First-principles data

Q: What does DFT-PBE give for a neutral Rb vacancy (site 2 of 8) in Rb (P1) (24-atom cell)?
A: The D(E) averaged from about 0.4 eV below to about 0.4 eV above EF is 0.902 states/eV per atom.

Q: What does DFT-PBEsol give for a (001) slab of Al2 Ga2 Ge1 O8 (C2/m, monoclinic) (7.6 Å slab)?
A: The E_vac − E_CBM is 5.4 eV.

Task: estimate the PBE0 result for K1 Li6 Na1 O8 Pb2 (P1, triclinic).
Answer: calculated E_LUMO − E_HOMO 3.591 eV

Task: estimate the DFT (LDA) result for a 2D sheet of Hf2 S10 Zr3.
Answer: valence band maximum below the vacuum level 6.6 eV

Task: estimate the DFT-PBE result for Pb_Sb× in Br1 O2 Pb1 Sb1 (I4mm, tetragonal) (25-atom cell, chemical potentials of the pure elements).
Answer: E_form 0.3 eV

Task: estimate the PBE+D3(BJ) result for a sheet of Janus SnSSe (P3m1) (1 layer).
Answer: energy of cleavage 0.3 J m-2

Q: What does DFT (LDA) give for v_Se× in a sheet of Hf1 S1 Se1 (36 atoms per supercell)?
A: The electron work function is 5.1 eV.

Q: What does DFT (LDA) give for a (001) slab of Cr2 Si6 Ti1 (C222, orthorhombic) (19.0 Å slab) (remark: doubtful)?
A: The D(E) averaged from about 0.2 eV below to about 0.2 eV above EF is 0.593 states/eV per atom.

Task: estimate the PET-OMAD-S (machine-learned potential) result for As1 Nb2 P3 Ta2 (Cm, monoclinic).
Answer: bulk elastic modulus 184 GPa

Task: estimate the DFT-PBE result for a (100) slab of Al4 Sr1 (I4/mmm, tetragonal) (6.7 Å slab).
Answer: electron work function 3.9 eV
In the lab, Al4 Sr1 (body-centred tetragonal, I4/mmm) shows a work function of 3.05 eV (film, (001) face, UPS secondary electron cutoff).

Q: What does DFT-PBE give for a (001) slab of monoclinic hafnium oxide (P21/c, monoclinic) (5.2 Å slab)?
A: The ⟨dNN⟩ is 1.984 Å, the slab thickness between the outermost nuclei is 4.480 Å and the min. internuclear distance is 1.973 Å.

Task: estimate the DFT-PBEsol result for the (110) surface of ReTe2 (Pa-3) (6.9 Å film).
Answer: surface energy γ 1.1 J m-2